Computed values

[r²SCAN] Ta2LuC3 in #12: bulk modulus = 268 GPa
[r²SCAN] Fe3Ti2Sb2 in #160: bulk modulus = 86 GPa
[r2SCAN+rVV10] Zr4CsN5 in #65: bulk modulus = 168 GPa
[r²SCAN] Lu2GdCs3O6 in #193: bulk modulus = 89 GPa
[GGA-PBEsol] neodymium tantalate in #13: bulk modulus = 158 GPa
[r2SCAN+rVV10] MoHg3Mg8Te12 in #1: bulk modulus = 39 GPa
[r2SCAN+rVV10] sodium hydroxide in #14: bulk modulus = 42 GPa
[r2SCAN+rVV10] ZrLu2CaTe6 in #12: bulk modulus = 31 GPa
[r²SCAN] Sc4Hf3Zr2C6N2HF in R3m: bulk modulus = 182 GPa
[r²SCAN] V12WN3 in R-3: bulk modulus = 233 GPa
[r²SCAN] antifluorite Be2Si: bulk modulus = 101 GPa
[r²SCAN] Ti5Sc3N8 in #166: bulk modulus = 264 GPa
[r2SCAN+rVV10] PbBaTeSe in #99: bulk modulus = 34 GPa
[r2SCAN+rVV10] BiPtCa in #216: bulk modulus = 76 GPa
[r²SCAN] NaSr2Co8Al8 in P4/mmm: bulk modulus = 43 GPa
[r²SCAN] NiIrGe2 in P21/m: bulk modulus = 168 GPa
[r²SCAN] BaCrO4 in I41/a: bulk modulus = 67 GPa [lab value: BaCrO4 (Pnma): bulk modulus 53 GPa (high-pressure X-ray diffraction in methanol-ethanol)]
[r2SCAN+rVV10] GeSe2 in I212121: bulk modulus = 28 GPa
[r2SCAN+rVV10] CaBaTe2 in #166: bulk modulus = 37 GPa
[r2SCAN+U+rVV10] Ti5Tl2O11 in #12: bulk modulus = 131 GPa
[r2SCAN+rVV10] NbTa3S6 in #182: bulk modulus = 113 GPa
[GGA-PBEsol] Ti2SnO6 in P-31m: bulk modulus = 210 GPa
[r²SCAN] ZrGeO3 in #148: bulk modulus = 33 GPa
[r²SCAN] Ga2Ni3GeSi3 in #8: bulk modulus = 148 GPa